AcGaSi in Cmcm, (101) surface; DFT (r2SCAN); vacuum work function 3.6 eV
strontium zinc oxide (SrZn$_{2}$O$_{3}$) in Immm; DFT (r2SCAN); ρ$_{calc}$ 5.99 g cm⁻³; energy relative to competing phases 33 meV/atom; cohesive energy (E$_{coh}$) 4.27 eV per atom
lanthanum iodide (La$_{5}$I) in P$\bar{3}$m1, face: (0 0 1); a learned potential, on slabs that it relaxed and DFT didn't; area-weighted surface energy of the Wulff shape (MLIP-relaxed slabs, no DFT relaxation) 0.70 J/m2; surface area share of the dominant form in the equilibrium morphology (slabs relaxed by ML potential, not DFT) 33 %; equilibrium morphology flatness from MLFF-optimised slabs without DFT re-optimisation 1.5; equilibrium morphology elongation (slabs optimised with an ML potential, not with DFT) 1; sphericity Ψ of the Wulff construction from slabs optimized with a machine-learned interatomic potential and not with DFT 0.90; relative area of the {001} form in the equilibrium morphology (slabs optimised with a machine-learning force field, not by DFT) 33 %
600 °C-grown Ge with 10^19.63/cm³ Ga doping; our DFT code (r2SCAN) (remark: an upper limit); decimal logarithm of the compensation charge density in cm⁻³ 12
zirconium gold oxide (Zr$_{5}$Au$_{2}$O) in I4/mmm; DFT (r2SCAN); V/N 19 Å^3/atom
H|Ge1Si1|Br at −1.5% strain with 17×10¹² holes per cm²; Quantum ESPRESSO (PBE, charged gate); bandgap Stark shift 36 meV; capacitive equivalent thickness 1.67 nm
intermetallic La$_{3}$Sn in Pm$\bar{3}$m; DFT-PBE; E$_{form}$ -0.5 eV per atom
cesium yttrium copper bromide (Cs$_{3}$Y$_{2}$Cu$_{3}$Br$_{12}$) in P1; r2SCAN+rVV10; net magnetization 0.0 μ_B/atom
PbLa2F2 in P-3m1; DFT (r2SCAN); elastic shear modulus 26 GPa; E 67 GPa
Mg3Ti3CdC2 in R3m; DFT (r2SCAN); V/N 16 Å^3/atom
carbon-doped GaP with a dopant concentration of 10^18.1 cm⁻³, annealed at 500 °C after growth at 1000 °C, an anion share of 0.2 and a hydrogen pressure of 10^−2 bar; our DFT code (r2SCAN); log₁₀(p/cm⁻³) 18.00; E$_{A}$ − E$_{V}$ 0.0392 eV; decimal logarithm of the compensation charge density in cm⁻³ 12.82; supersaturation in energy terms 0.572 eV
barium iridium silicide (BaIrSi$_{3}$) in I4mm, (112) facet; DFT-PBE; surface energy γ 0.9 J/m2
intermetallic PtTl$_{2}$(100) in I4/mcm; DFT-PBE; vacuum work function 3.5 eV
CdSeO4 in Cmcm; DFT (r2SCAN); calculated band gap 2.9 eV
potassium zinc telluride (K$_{2}$ZnTe$_{2}$) in Ibam; hybrid DFT (HSE06); calculated minimum direct energy gap 3.09 eV [experiment: band gap 3.0 eV (powder, optical)]
Bi2Ge6O15 in P63/m; r2SCAN+rVV10; energy gain upon hole self-trapping 0.65 eV; depth of the in-gap state of the self-trapped hole 2.44 eV
zirconium beryllium arsenide (Zr$_{2}$BeAs$_{2}$) in P$\bar{6}$m2, (10$\bar{1}$1) facet; PET-MAD; machine learning force field (MLFF) energy of nondissociative N$_{2}$ adsorption at MLFF-relaxed geometries -2.17 eV; MLIP energy of adjacent coadsorbed N$_{2}$ fragments (MLIP-relaxed structures) -3.11 eV
1e15 cm⁻³ doped Al$_{3}$InP$_{4}$ of thickness 1.1 µm; diode avalanche simulation with ionisation coefficients from HSE06-matched PBE bands and PBE phonons; breakdown voltage 73.4 V
zirconium manganese aluminum arsenide (Zr$_{3}$Mn$_{3}$AlAs$_{2}$) in P$\bar{6}$2m; DFT (r2SCAN); net magnetization 0.9 μ_B/atom
intermetallic Y$_{3}$Rh$_{2}$ZnSn$_{3}$ in P$\bar{6}$2m; DFT (r2SCAN); E$_{form}$ -0.8 eV per atom
potassium lutetium tin oxide (KLuSnO$_{4}$) in Pnma; DFT (r2SCAN); E$_{form}$ -2.6 eV per atom
Sr$_{2}$SiSe$_{4}$ in P2$_{1}$; r2SCAN+rVV10; ρ$_{calc}$ 4.45 g cm⁻³; energy relative to competing phases -37 meV/atom; cohesive energy (E$_{coh}$) 4.41 eV per atom
LuCu4Al8 in I4/mmm; DFT (r2SCAN); E$_{form}$ -0.3 eV per atom
Li7BiO2 in Fd-3m; DFT (r2SCAN); E$_{form}$ -1.3 eV per atom